Computed values

Sb2SeS2 (P21/m)
functional: r²SCAN+rVV10
calculated electronic band gap: 1.28 eV
lab value: Sb2SeS2 (alloy, Pnma): band gap 1.42 eV (film, optical transmission)

Sr4Ir6O19 (I23)
functional: r2SCAN
E_f: -1.56 eV per atom

FeW17S36 (Amm2)
functional: r²SCAN+rVV10
remark: the magnetic order is undecided
magnetic moment: 0.04 μ_B/atom

Mg11ZnP4N4 (P1)
functional: r2SCAN
magnetic moment: 0.00 μ_B/atom

Pb2Se3 (C2/m)
functional: r²SCAN+rVV10
magnetic moment: 0.00 μ_B/atom

yttrium nickel manganite (P21/c)
functional: r²SCAN+U
E_f: -2.87 eV per atom

ScGa2Al (P-3m1), (0001) surface plane, sites: 1
functional: RPA, on RPBE's structures
RPA adsorption energy of H: 0.01 eV
CO adsorption energy (RPA): -0.68 eV
RPA adsorption energy of H relative to that of CO: 0.69 eV

Fe11Cr(CO3)12 (P-1)
functional: r²SCAN+U
V/N: 9.8 Å³/atom

SrCaHf2O6 (Pmn21), (010) surface
functional: r²SCAN+rVV10
E_surf: 1.65 J/m²

Cu2AuTaTe4 (P-42m)
functional: r²SCAN+rVV10
density ρ: 7.81 g/cm^3
decomposition energy (negative if stable): -5 meV atom⁻¹
atomisation energy per atom: 4.07 eV per atom

Li2CaOS (P63/mmc), (0001) surface plane
functional: band alignment in G0W0 (on r²SCAN's bands)
remark: from the mean of two faces 0.7 eV apart; about 0.6 eV more on a face of like energy
G0W0 ionization potential of the most stable surface: 5.90 eV
EA (G0W0, most stable surface): -0.04 eV

MgIn2Sb2Te (Cmc21)
functional: r²SCAN+rVV10
G-modulus: 17 GPa
elastic modulus (E): 46 GPa

Ir3Ge2 (Cmcm)
functional: r2SCAN
V/N: 14.9 Å³/atom

Sr2BeSb2 (Pmmn), (012) surface
functional: r²SCAN+rVV10
workfunction: 3.26 eV

CaIr2C (P4/mmm), (001) surface
functional: r2SCAN
E_surf: 1.22 J/m²

MgIn6Ti(BO3)8 (R-3)
functional: r2SCAN
magnetic moment: 0.00 μ_B/atom

Li4MgPd4Al (Cmmm)
functional: r2SCAN
magnetic moment: 0.00 μ_B/atom

Cs3Ga13As10 (R-3)
functional: HSE06
calculated smallest direct gap: 1.07 eV

AgCuZnSiS4 (I-4), (0 0 1) surface plane
functional: r²SCAN+rVV10
remark: may be polar
E_surf: 1.43 J/m²

beta-plumbic oxide
functional: r²SCAN, for its lowest face
specific surface energy: 0.81 J/m²
surface ionization energy: 7.79 eV

Zr3In (Pm-3m)
functional: r2SCAN
calculated electronic band gap: 0.00 eV

HgPt4Te3 (P-3m1)
functional: r2SCAN
bulk elastic modulus: 48 GPa

ScPtP (F-43m)
functional: r2SCAN
density ρ: 8.31 g/cm^3
decomposition energy (negative if stable): 118 meV atom⁻¹
atomisation energy per atom: 5.60 eV per atom

Ta2ZnN (P-3m1)
functional: r2SCAN
V/N: 13.8 Å³/atom